Calculated properties

We ran r²SCAN+rVV10 on hexagonal AlAuBa (P63/mmc) and found that its cell volume per atom is 28.9 A^3/atom.
When half-Heusler BiCuMg is calculated with r2SCAN meta-GGA, the calculated E_gap is 0.00 eV.
We ran TASK on trigonal SnZnCl6 (P312) and found that its calculated energy difference ΔE_g between the smallest direct and fundamental band gaps in TASK is 0.00 eV.
We ran r²SCAN (on a learned potential's structures, which DFT didn't relax again where its forces were small, with any size correction from that potential's own relaxations) on monoclinic AlGaCaO4 (P21/m) (ion: Ca, by: vacancy, directions: 1) and found that its calcium vacancy migration energy is 0.38 eV.
When KLaAsCl (P4/mmm) is calculated with r²SCAN+rVV10, the ΔH_f is -1.86 eV per atom.
We ran our DFT code (PBE) on Au(100)|MgO|MgO|MnO at −2% strain and found that its work function is 3.50 eV, its energy of ordering (ΔE_order) is -52.4 meV, its film stress is -3.80 N/m and its work of separation is 1.50 J/m^2.
We ran r²SCAN+rVV10 on trigonal bismuth trioxide (Bi2O3) (P-3m1) and found that its magnetic moment is 0.00 μB per atom.
We ran r²SCAN+rVV10 on monoclinic LaCO (C2/m) and found that its cell volume per atom is 17.0 A^3/atom.
When A-site-ordered perovskite Co2LaBaO6 (P4/mmm) is calculated with r²SCAN+U, the ΔH_f is -2.18 eV per atom.
We ran r²SCAN+rVV10 on orthorhombic AlScSrBaPo5 (Pnma) and found that its volumetric mass density is 6.97 g/cm³, its energy relative to the most stable decomposition products is 23 meV/atom and its atomisation energy per atom is 3.90 eV per atom.
We ran r2SCAN meta-GGA on cubic Ga2Pd (Fm-3m) and found that its magnetic moment is 0.00 μB per atom.
In experiments on BaZrO3 (Pm-3m), the volume is 14.73 Å³/atom (diffraction). We ran r2SCAN meta-GGA on cubic BZO and found that its cell volume per atom is 14.9 A^3/atom.
When Ca4Bi2O (I4/mmm) is calculated with r²SCAN+rVV10, the cell volume per atom is 26.1 A^3/atom.
Experiment gives SnCuTb3S7 (P63) a density of 5.79 g/cm³ (hexagonal, X-ray density). We ran r2SCAN meta-GGA on hexagonal SnCuTb3S7 (P63) and found that its volumetric mass density is 5.70 g/cm³ and its energy relative to the most stable decomposition products is 1 meV/atom.
When the (01-11) surface of Th2N2Se (P-3m1) is calculated with r2SCAN meta-GGA, the surface formation energy is 0.82 J/m^2.
When orthorhombic GaBe4AsTe4 (Imm2) is calculated with r²SCAN+rVV10, the energy relative to the most stable decomposition products is 16 meV/atom.
We ran r²SCAN+rVV10 on trigonal CeN2H2 (P-3m1) (no spin) and found that its volumetric mass density is 4.72 g/cm³ and its atomisation energy per atom is 4.59 eV per atom.
We ran r2SCAN meta-GGA on tetragonal TiZrAs (I4/mmm) and found that its ΔH_f is -1.10 eV per atom.
When the (10-12) surface of MgAl3C3 (P63/mmc) is calculated with r2SCAN meta-GGA, the surface formation energy is 1.52 J/m^2.
When tetragonal La4CaN4H (I4/m) is calculated with r²SCAN+rVV10, the ΔH_f is -1.38 eV per atom.
When orthorhombic Pt3MgO6 (Cmmm) is calculated with r2SCAN meta-GGA, the shear modulus of elasticity is 78 GPa and the modulus of elasticity is 209 GPa.
When tetragonal ZnSbO2Br (P4mm) is calculated with r²SCAN+D4, the volumetric mass density is 5.48 g/cm³ and the energy relative to the most stable decomposition products is 33 meV/atom.
We ran HSE06 hybrid DFT on TlSbF6 (R-3) and found that its calculated E_gap is 5.46 eV.
We ran rev-vdW-DF2 on rhombohedral BiTeI6 (R3) and found that its calculated E_gap is 0.00 eV.
When hexagonal Ni2Er2I (P63/mmc) is calculated with r²SCAN, for its lowest face, the surface energy γ is 0.32 J/m^2 and the work function is 3.59 eV.
We ran HSE06 hybrid DFT on orthorhombic AlZnLiF6 (Cmmm) and found that its calculated E_gap is 8.21 eV.
We ran r2SCAN meta-GGA on hexagonal trititanium tetranitride (Ti3N4) (P63/m) and found that its cell volume per atom is 11.9 A^3/atom.
We ran our DFT code (PBE) on the TiC-gated HfO2/SiO2 bilayer (2.1 nm/0.5 nm) containing 1 cap-plane Al and 4 second-plane N atoms plus 3 oxygen-plane and 4 contact-plane vacancies and found that its V_th is 0.743 V, its log10 gate leakage is -7.31 A/cm², its Q_ch/q is 0.146 10¹²/cm², its effective work function is 4.94 eV and its work of separation is 9.78 J/m^2.
When triclinic GaZn2Se3Br (P1) is calculated with r²SCAN+rVV10, the ΔH_f is -0.81 eV per atom.
When the Be–P complex in Al8Ga27In1N36 is calculated with VASP (PBE+U), the defect level position above E_v is 0.8757 eV, the peak temperature in the DLTS spectrum is 381 K, the emission energy is 2.30 eV and the radiative electron-capture coefficient C_n is 0.853 10⁻¹³ cm³/s.
When polycrystalline Cu containing 0.105% B (grain size 120 nm, Σ5(310) boundaries) is calculated with DFT (PBE), the activation energy for host-metal diffusion in the solute-covered grain boundary is 1.19 eV and the energy of segregation is -1.33 eV.
We ran HSE06+D3 on 2H-tin(IV) sulfide (P-3m1) and found that its cell volume per atom is 21.8 A^3/atom.